crystal  space group  system  expt.  theory  remark  result
VSn2S4Se2  P3m1  -  -  PBE+D3(BJ)  -  magnetic moment per atom 0.11 μB/atom
FeAu7  No. 139  -2% uniaxial strain along [110]  -  DFT (PBEsol)  -  volume 16.5 Å^3/atom
rock-salt AgCl  No. 225  +1.5% uniaxial strain along [001]  unstrained AgCl (Fm-3m): highest zone-centre phonon 105 cm⁻¹ (290 K, far-infrared reflection)  DFT (r2SCAN)  without LO-TO splitting  highest Γ-point phonon frequency 122 cm⁻¹
LiAgAuSn  No. 216  -  -  DFT (LDA)  -  volume 17.0 Å^3/atom
Fe4C  No. 221  on the lattice of V4C  -  DFT (PBEsol)  -  electronic DOS in a window of about ±0.2 eV centered on the Fermi energy 1.095 states/eV per atom; spin polarisation in the vicinity of the Fermi level -44.27 %; maximum local spin moment 3.050 Bohr magnetons
TaAl2  No. 225  -  -  PET-OMat-S (machine-learned potential)  -  volume 20.6 Å^3/atom
PdNiSi  No. 189  -  -  DFT (PBEsol)  -  volume 12.3 Å^3/atom
KNbO3  Amm2  -  -  DFT (PBEsol)  -  total energy with respect to the P4mm structure -1.14 meV/atom
IrPdSi2  No. 31  +3% biaxial strain in the (001) plane  -  PET-MAD-S 1.6 (machine-learned potential)  -  elastic strain energy 22.77 meV/atom; direction-averaged in-plane stress σ_ip (positive for tension) 7.984 GPa
L12 Ni3Pt  No. 221  -  saturation moment per atom 0.415 μB (Cu3Au type, 0 K, ordered state)  DFT (PBEsol)  -  magnetic moment per atom 0.62 μB/atom
YSc2InN4  No. 8  +0.5% uniaxial strain along [100]  -  DFT (PBEsol)  -  hole effective mass m_h* harmonically averaged over directions 0.413 m₀; elastic strain energy 0.277 meV/atom; uniaxial stress (tension positive) 1.589 GPa
BaSrFeBiO6  No. 216  +1% uniaxial strain along [110]  -  DFT (PBEsol)  not the ground state  maximum local spin moment 2.274 Bohr magnetons; elastic strain energy -0.555 meV/atom; uniaxial stress (tension positive) 0.035 GPa